With r²SCAN, we obtain for Ir substituting for W (8-fold site) in W2As3 [C2/m] (1 in 12) a lattice constant a of 13.34 Å, a lattice constant b of 3.326 Å, a lattice constant c of 9.627 Å, a mean distance from the doped site to its 8 nearest neighbours of 2.659 Å and a change in volume per atom of 0.146 %.

With r²SCAN, we obtain for the potassium lead hafnium selenide K<sub>2</sub>PbHfSe<sub>4</sub> [P2/m] a lattice constant a of 7.462 Å, a lattice constant b of 4.114 Å and a lattice constant c of 7.868 Å.

Experimentally, SiS2 (Ibam) has a = 5.564 Å (structure determination, on the paper's own axes). Calculations on orthorhombic silicon disulfide with HSE06+D3 yield a lattice constant a of 5.546 Å, a lattice constant b of 10.15 Å and a lattice constant c of 5.531 Å.

Calculations on NiAg<sub>8</sub>In<sub>5</sub> intermetallic [Pm] with r²SCAN yield a lattice constant a of 3.129 Å, a lattice constant b of 4.596 Å and a lattice constant c of 18.17 Å.

Calculations on the yttrium rhodium nickel boride YRh<sub>2</sub>NiB [P2/m] with r²SCAN yield a lattice constant a of 3.973 Å, a lattice constant b of 4.180 Å and a lattice constant c of 4.179 Å.

Calculations on Ni substituting for Ag in LaAg4Zn [F-43m] (1 in 16) with r²SCAN yield a lattice constant a of 7.836 Å, a mean distance from the doped site to its 6 nearest neighbours of 2.671 Å and a change in volume per atom of -1.852 %.

Calculations on Cr2Ir [Fd-3m] with r²SCAN yield a lattice constant a of 6.630 Å.

With r²SCAN, we obtain for a Ba-on-La substitution in LaSbP<sub>2</sub> [Cm] (16.7% Ba) a lattice constant a of 11.53 Å, a lattice constant b of 3.975 Å, a lattice constant c of 4.442 Å, a mean distance from the doped site to its 9 nearest neighbours of 3.292 Å and a change in volume per atom of 2.672 %.

With PBEsol, we obtain for Eu substituting for La in T′-La2CuO4 [I4/mmm] (1 in 10) a lattice constant a of 3.951 Å, a lattice constant c of 12.43 Å, a mean distance from the doped site to its 4 nearest neighbours of 2.288 Å and a change in volume per atom of -1.090 %.

With PBEsol, we obtain for a Re-on-Cd substitution in zinc-blende cadmium telluride (1 in 16) a lattice constant a of 6.470 Å, a mean distance from the doped site to its 4 nearest neighbours of 2.569 Å and a change in volume per atom of -0.868 %.

Calculations on a Ga-on-Pt substitution (site 3 of 3) in Mn<sub>2</sub>Co<sub>3</sub>Pt<sub>4</sub>Ni<sub>3</sub> intermetallic [P2/m] (1 in 16) with PBEsol yield a lattice constant a of 5.232 Å, a lattice constant b of 2.650 Å, a lattice constant c of 11.02 Å, a mean distance from the doped site to its 12 nearest neighbours of 2.594 Å and a change in volume per atom of -0.515 %.

Calculations on a Zn-on-Li substitution in ordered K<sub>2.5</sub>Li<sub>0.5</sub>Sb [R-3m] (1 in 4) with r²SCAN yield a lattice constant a of 6.012 Å, a lattice constant c of 29.13 Å, a mean distance from the doped site to its 2 nearest neighbours of 2.526 Å and a change in volume per atom of 0.347 %.

Calculations on TaWV2C4 [P2/m] with r²SCAN yield a lattice constant a of 5.229 Å, a lattice constant b of 3.044 Å and a lattice constant c of 5.264 Å.

Calculations on a Pt-on-Si substitution in strontium metasilicate (SrSiO<sub>3</sub>) [Pm-3m] (1 in 8) with r²SCAN yield a lattice constant a of 3.699 Å, a mean distance from the doped site to its 6 nearest neighbours of 1.977 Å and a change in volume per atom of 3.449 %.

Calculations on FrGaP [Immm] with r²SCAN yield a lattice constant a of 3.866 Å, a lattice constant b of 9.746 Å, a lattice constant c of 10.98 Å, a density of 5.196 g/cm³, a mean distance to the nearest neighbour of 2.783 Å and a shortest distance between two atoms of 2.309 Å.

Calculations on CaYPt<sub>2</sub> intermetallic [P4/mmm] with r²SCAN yield a lattice constant a of 3.488 Å and a lattice constant c of 6.945 Å.